At the PBEsol level, orthorhombic platinum palladium silicide PtPdSi2 [Pmn21] (remark: doubtful: it includes the strain energy of another functional's geometry) shows a ΔHf of -0.67 eV per atom.

According to r²SCAN, hexagonal Pd2Ge (remark: doubtful: it includes the strain energy of another functional's geometry) has a ΔHf of -0.53 eV per atom.

According to PBE, NbMoS4 [Cm] (remark: doubtful: it includes the strain energy of another functional's geometry) has a ΔHf of -0.94 eV per atom.

According to r²SCAN, Th3Co3SnPb2 [Amm2] has a ΔHf of -0.31 eV per atom.

At the LDA level, monoclinic BiSb7Te3Se3 [Cm] shows a ΔHf of -0.12 eV per atom.

According to PBEsol, monoclinic TiWNi4 intermetallic [C2/m] has a ΔHf of -0.27 eV per atom.

At the r2SCAN+rVV10 level, L12 AlFe3 (remark: doubtful: it includes the strain energy of another functional's geometry) shows a ΔHf of -0.18 eV per atom. In experiments on AlFe3 (Fm-3m), the formation enthalpy is -78 kJ/mol, or -0.202 eV/atom (assessed experimental data).

At the r²SCAN level, NbMoN2 [P-6m2] shows a ΔHf of -0.84 eV per atom.

At the PBE level, cubic Ca6Ge2SO [Fm-3m] shows a ΔHf of -1.25 eV per atom.

According to SCAN, Si5C3 [P-43m] has a ΔHf of 0.13 eV per atom.

According to PBE, Ba2SrSc2S6 [I4mm] (remark: doubtful: it includes the strain energy of another functional's geometry) has a ΔHf of -2.01 eV per atom.

At the SevenNet-l3i5 (machine-learned potential) level, rhombohedral SrHfNi2Bi2 intermetallic [R3m] shows a ΔHf of -0.43 eV per atom.

At the r2SCAN+rVV10 level, orthorhombic CrAlO2Cl2 [Pmm2] (remark: doubtful: it includes the strain energy of another functional's geometry) shows a ΔHf of -2.37 eV per atom.

According to MACE-MPA-0+D3(BJ) (machine-learned potential), β-Ga2O3 [C2/m] has a ΔHf of -2.09 eV per atom. In the lab, it shows a formation enthalpy of -1083.3 kJ/mol (298 K).

At the PBE+D3(BJ) level, rhombohedral LaYGeI2 [R3m] shows a ΔHf of -1.45 eV per atom.

According to r²SCAN, rhombohedral Sb2Te3 [R-3m] (remark: doubtful: it includes the strain energy of another functional's geometry) has a ΔHf of -0.11 eV per atom. In experiments on it, the formation enthalpy is -56.5 kJ/mol (rhombohedral, 298 K).